Computed values

Calculations on the (111) surface plane of L12 Au3Ni (slab thickness = 4.6 Å) with PBE (remark: doubtful) yield a N(E) within ~0.2 eV of EF of 1.076 states/eV per atom.
With LDA, we obtain for the zirconium cobalt silicide ZrCo6Si6 (P6/mmm) a volume per atom of 11 Å3/atom.
With HSE06, we obtain for MoSSe (P-6m2) ((0001) biaxial strain, ε∥ = -0.75%) a calculated largest energy gap near the Fermi level of 1.470 eV and a calculated energy of the lowest unoccupied state relative to the highest occupied state of 1.470 eV. Experimentally, MoSSe (P3m1) has a band gap of 1.96 eV (film, 1 layer, 13 K, scanning tunnelling spectroscopy).
Calculations on a neutral Sn vacancy in rock-salt SnSb (Fm-3m) (32-atom cell, Sb-rich) with r2SCAN yield a defect formation enthalpy ΔHf of 1.2 eV.
Calculations on an ultrathin sheet of Bi2GeTe4 (R-3m) (1 monolayer) with LDA yield a calculated energy band gap of 0.9 eV. Measurements on bulk Bi2GeTe4 (R-3m) find a band gap of 0.18 eV.
Calculations on Al3As2InP2 (C2) with PBEsol yield a ρ_calc of 3.722 g/cm^3, a mean nearest-neighbor separation of 2.412 angstrom, a length of lattice vector a of 12.63 angstrom, a cell length b of 5.669 angstrom, a unit cell dimension c of 5.670 angstrom and a lattice parameter β (conventional cell) of 116.5 deg.
With PBE, we obtain for the (101) surface plane of gadolinium iron antimonide GdFe2Sb2 (I4/mmm) (slab thickness = 7.5 Å) a N(E) within ~0.2 eV of EF of 0.774 states/eV per atom, an electron spin polarization in an energy window around EF of -33.12 % and a largest on-site spin moment of 6.769 Bohr magnetons.
Calculations on the (0001) surface plane of niobium telluride Nb3Te4 (P63/m) (slab thickness = 7.2 Å) with SevenNet-l3i5 (machine-learned potential) yield an E_surf of 0.6 J/m².
Calculations on the (111) surface plane of fluorite-type BaCl2 (slab thickness = 8.5 Å) with PBE yield an ionization potential (IP) of 7.1 eV.
Calculations on the tantalum niobium carbide TaNbC2 (C2/m) with revPBE yield a N(E) within ~0.4 eV of EF of 0.328 states/eV per atom.
With PBE, we obtain for a (001) slab of intermetallic Mo2Fe (film thickness ~13 Å, {110}-oriented with respect to the parent cubic axes, W in place of the outermost Mo) a calculated energy band gap of 0.0 eV.
With r2SCAN, we obtain for an ultrathin sheet of Cl6GeHg (remark: doubtful: it includes the strain energy of another functional's geometry) an enthalpy of formation of -0.8 eV per atom.
With RPBE, we obtain for the (010) surface plane of BiISe (Pnma) (slab thickness = 4.2 Å) (remark: doubtful: it includes the strain energy of another functional's geometry) an E_surf of 0.0 J/m².
With PBE+D2, we obtain for a neutral Se vacancy (site 2 of 3) in SSe3Sn2 (P3m1) (24-site supercell, all Δμ = 0 relative to the elemental phases) (remark: doubtful: it includes the strain energy of another functional's geometry) a defect formation enthalpy ΔHf of 1.4 eV.
Calculations on the (110) surface plane of lead germanide PbGe (F-43m) (slab thickness = 9.1 Å) with PBE yield an E_surf of 0.5 J/m².
Calculations on 1T-PtSe2 (P-3m1) with LDA+SOC yield a calculated energy band gap of 0.0 eV. In the lab, PtSe2 (1T, P-3m1) shows a band gap of 0.62 eV (film, bilayer, scanning tunneling spectroscopy).
With PBEsol, we obtain for the (11-20) surface of Si2CGe (P3m1) (3.4 Å film) a N(E) within ~0.2 eV of EF of 0.121 states/eV per atom.
With PBEsol, we obtain for the (010) surface of HfSiO4 (Cmmm) (6.5 Å film) an E_surf of 1.1 J/m².
With LDA, we obtain for an ultrathin sheet of iron selenide FeSe (P4/nmm) (2-layer slab) (remark: doubtful) a vacuum work function of 4.6 eV. Experiment gives FeSe (P4/nmm) a work function of 5.05 eV (on the (001) face, by laser photoemission, on a cleaved crystal).
Calculations on the (100) surface plane of GeSi5W3 (Fmm2) (slab thickness = 9.1 Å) with PBEsol yield a mean nearest-neighbor separation of 2.525 angstrom, a film thickness (nucleus to nucleus) of 7.319 angstrom and a shortest interatomic distance d_min of 2.491 angstrom.
Calculations on the (110) surface plane of aluminum antimonide AlSb (F-43m) (slab thickness = 6.6 Å) with PBE (remark: doubtful: the gap is so narrow that the bands may be crossed or inverted) yield a calculated energy band gap of 0.1 eV. In the lab, bulk AlSb (sphalerite, F-43m) shows a band gap of 1.6 eV (298 K).
With PBE, we obtain for N on the O site (4-fold site) in indium aluminum oxide InAl3O6 (R3) (N doping level: 16.7%) a length of lattice vector a of 5.062 angstrom, a unit cell dimension c of 13.55 angstrom, an average distance from the impurity site to the 4 nearest atoms of 2.037 angstrom and a relative variation of the volume per atom of 2.355 %.
With PBEsol, we obtain for a (100) film of PaSb2 (about 9 Å thick, with Pb for the outermost Sb) a N(E) within ~0.2 eV of EF of 2.000 states/eV per atom, an electron spin polarization in an energy window around EF of 34.93 % and a largest on-site spin moment of 0.777 Bohr magnetons.
With optB88-vdW, we obtain for the hafnium niobium tungsten carbide HfNbW2C3 (R3m) a N(E) within ~0.4 eV of EF of 0.295 states/eV per atom.
With HSE06@PBE, we obtain for the (010) surface plane of hafnium zirconium selenide HfZrSe4 (P21/m) (slab thickness = 7.9 Å) a calculated energy band gap of 1.8 eV.
With WC, we obtain for intermetallic TaTiAl8 (P2/m) a N(E) within ~0.4 eV of EF of 0.553 states/eV per atom.
With r2SCAN, we obtain for an ultrathin sheet of HfPtS2Se2 (Pm) (2-layer slab) (remark: doubtful) an EA of 5.6 eV.
Calculations on the (100) surface plane of AgKS4Sb2 (C2) (slab thickness = 6.8 Å) with r²SCANh yield a calculated direct band gap of 2.444 eV.
Calculations on intermetallic YPtGa3 (I-4m2) with r2SCAN (remark: doubtful: it includes the strain energy of another functional's geometry) yield an enthalpy of formation of -0.8 eV per atom.
Calculations on Sb on the Si site (site 4 of 4) in Ge5Si4Sn (Cm) (1/12 substitution) with PET-OMAD-S (machine-learned potential) yield a substitutional energy of 0.7 eV.
Calculations on Al4PAsSb2 (R3m) with MACE-MPA-0 (machine-learned potential) (remark: without LO-TO splitting) yield a highest phonon wavenumber at q = 0 (without LO–TO splitting) of 386 cm⁻¹.
Calculations on Al6As2GeInP6 (P1) (dopants far apart) with CHGNet 0.3.0 (machine-learned potential) yield an energy change ΔE on forming the pair from isolated defects of 0.004 eV.